molybdenum(IV) telluride, freestanding sheet, bilayer, 180° twist, Te on top of Te
functional: rev-vdW-DF2
theoretical E_g: 1.07 eV

LaTeF (P63mc)
functional: DFT (PBEsol)
formation energy from the elements: -2.54 eV per atom

zirconium nitride bromide, freestanding sheet, parallel bilayer, Br-on-Zr stacking
functional: PBE+D3(BJ)
valence band maximum below the vacuum level: 6.18 eV

Au2CuPdIn3Sn (Pmm2), 1/1 SL
functional: DFT (PBE)
average distance from Pd to its 9 nearest neighbors: 2.819 angstrom

silver gallium ditelluride (P3m1)
functional: DFT-LDA
formation energy from the elements: -0.11 eV per atom
experiment: AgGaTe2 (I-42d): formation enthalpy = -119.6 kJ/mol, or -0.3099 eV/atom (298 K, EMF)

ordered Ga0.5Al0.5Sb (P-4m2)
functional: SevenNet-0 (machine-learned potential)
formation energy from the elements: -0.17 eV per atom

ZrTi2VSi2Ge2 (Pmm2), 1/1 SL
functional: DFT (PBE)
density of electronic states g(E) within roughly 0.4 eV on either side of the Fermi level: 0.621 states/eV per atom

fcc nickel
functional: RPBE
theoretical E_g: 0.00 eV
experiment: band gap = 0 eV (a metal, no gap)